Simulation summary

| Compound | Space group | System | Method | Remark | Result | observed |
|---|---|---|---|---|---|---|
| tetragonal barium aluminum tantalate | P4/mmm | - | SevenNet-0 (machine-learned potential) | - | K0 149 GPa | - |
| zinc-blende CdS | F-43m | - | PBE+D3(BJ) | - | isotropic shear modulus μ (Hill approximation) 15.84 GPa; isotropic Young's modulus in the Voigt–Reuss–Hill (VRH) scheme 43.52 GPa; elastic stiffness coefficient c11 68.86 GPa; elastic stiffness coefficient c12 51.93 GPa; elastic stiffness coefficient c44 24.07 GPa | CdS (hexagonal, P63mc): shear modulus = 15 GPa (293 K, polycrystal average from single-crystal data), Young's modulus = 42 GPa (polycrystal, 293 K) |
| trigonal NbMoS3Se | P3m1 | - | r2SCAN+rVV10 | - | DOS near EF (about ±0.2 eV) 0.449 states/eV per atom | - |
| HfOs | Pm-3m | +2% biaxial strain in the (111) plane | MACE-MPA-0 (machine-learned potential) | without LO-TO splitting | maximum zone-center phonon frequency (no LO-TO splitting) 142 cm^-1 | - |
| monoclinic TiIrPd2Si4 | Pm | ε_biax = +2% in the (001) plane | DFT-r2SCAN | - | DOS near EF (about ±0.2 eV) 0.272 states/eV per atom | - |
| rhombohedral Sb | R-3m | +1.5% uniaxial strain along [0001] | DFT-PBE | - | computed Eg 0.00 eV | unstrained Sb (amorphous): band gap = 0.1 eV |
| hexagonal Mo2Ni3P | P6_3/mmc | ε_biax = -2.25% in the (10-10) plane | SevenNet-l3i5 (machine-learned potential) | - | E(ε) − E(0) 17.58 meV/atom; half-trace of the in-plane stress tensor (compression negative) -10.79 GPa | - |
| monoclinic Ti3VO6 | Pm | -2% [010] uniaxial strain | PET-OMat-S (machine-learned potential) | doubtful: it relaxed to a cell whose proportions differ from the given one's by over 8% | volume 11.4 A^3/atom | - |
| MgZn3O4 | P3m1 | +1.6% biaxial strain in the (0001) plane, other dimensions held | PBEsol+D3 | - | computed Eg 1.27 eV | MgZn3O4 (alloy, P63mc): band gap = 3.83 eV (film, optical absorption) |
| monoclinic ZrPdNi2Si4 | Pm | - | DFT-PBEsol | - | volume 14.0 A^3/atom | - |
| tetragonal CeAgCuGe2 | I-4m2 | ε_biax = +1% in the (001) plane | PET-OMat-S (machine-learned potential) | - | E(ε) − E(0) 1.458 meV/atom; half-trace of the in-plane stress tensor (compression negative) 1.244 GPa | - |
| beta-titanium | - | - | PET-OMAD-S (machine-learned potential) | doubtful: the cell is unstable against strain in DFT | elastic stiffness coefficient c11 59.34 GPa; elastic stiffness coefficient c12 110.3 GPa; elastic stiffness coefficient c44 15.59 GPa | - |
| rhombohedral Cs2CdSe2O6 | R-3m | - | PW91 | doubtful: it includes the strain energy of another functional's geometry | heat of formation -1.27 eV per atom | - |
| rhombohedral MoSeTe | R3m | - | SevenNet-0+D3(BJ) (machine-learned potential) | - | isotropic shear modulus μ (Hill approximation) 18.53 GPa; isotropic Young's modulus in the Voigt–Reuss–Hill (VRH) scheme 49.78 GPa; elastic stiffness coefficient c11 115.4 GPa; elastic stiffness coefficient c12 68.01 GPa; elastic stiffness coefficient c13 21.36 GPa; elastic stiffness coefficient c33 65.75 GPa | - |
| rhombohedral Ba2BiTaO6 | R-3 | ε_biax = +1.6% in the (0001) plane | DFT-PBEsol | - | strain component in the direction normal to (0001) -1.493 % | - |
| CaSnPb2 | P4/mmm | - | DFT-r2SCAN | doubtful | ⟨vF⟩ 5.911 10⁵ m/s | - |